DFT results

1. Mg2Sn2PAs3 (space group C2): DD-RSH-CAM calculated largest Eg near the Fermi energy 1.477 eV, calculated E_gap (HOMO-LUMO) 1.477 eV
2. (001)-oriented KScTi2O6 surface (space group #15), 11.7 Å thick layer: HISS calculated smallest direct gap 5.858 eV
3. Rh2PdSi2 (space group P4/mbm), neutral C interstitial, 30-atom cell: mBEEF N(E) within ~0.4 eV of EF 0.308 states/eV per atom
4. Lu2Si2O7 (lutetium disilicate) (space group #14): mBEEF calculated largest Eg near the Fermi energy 5.855 eV, calculated E_gap (HOMO-LUMO) 5.855 eV [expt.: Lu2Si2O7 (C2/m): optical gap 7.15 eV (10 K, exciton peak in synchrotron VUV luminescence excitation)]
5. (100)-oriented LaRu2SiAs surface (space group #107), 10.5 Å thick layer: r²SCAN+SOC N(E) within ~0.2 eV of EF 0.483 states/eV per atom
6. (001)-oriented LaFeSi2 surface (space group #63), 4.0 Å thick layer: DFT (PBEsol) γ_surf 1.6 J m-2
7. Zn2ZrGe2 (space group Cmcm): DFT (PBEsol) E_form -0.4 eV/atom
8. Co4Cu (space group #187): DFT-LDA N(E) within ~0.4 eV of EF 1.111 states/eV per atom, spin polarization P close to the Fermi level -29.15 %, maximum site-projected spin moment 1.544 μ_B
9. Mg2InY3Zn3 (space group #38): PET-OMAD-S (machine-learned potential) incompressibility 58 GPa
10. Ga7P2As5 (space group #119), Te_{As} (site 3 of 3), 1 of 10 replaced: r²SCAN+D3(BJ)-ATM (remark: doubtful) substitutional energy 1.5 eV
11. (010)-oriented CdHg4SeTe4 surface (space group #44), 4.6 Å thick layer: DFT-LDA ionization energy 5.3 eV
12. GaAl4As3Sb2 (space group #119): hybrid DFT (HSE06) calculated largest Eg near the Fermi energy 1.516 eV, calculated E_gap (HOMO-LUMO) 1.516 eV
13. PuSb (plutonium antimonide) (space group #225): mTASK total magnetic moment per atom 2.5 μB/atom [expt.: net moment 0.335 μB/atom (by magnetisation measurements)]
14. M-type lutetium orthotantalate: DFT (PBEsol) electron effective mass m* 1.52 m₀
15. Nb4AlC3 MAX phase, Co_{Al}, 25% Co-doped: HSE12 N(E) within ~0.4 eV of EF 0.217 states/eV per atom, spin polarization P close to the Fermi level -3.41 %, total spin magnetic moment of the cell 2.87 μ_B, maximum site-projected spin moment 2.702 μ_B
16. ScSe (space group P63/mmc), (11-20) surface, 3.7 Å film: vdW-DF-cx γ_surf 0.8 J m-2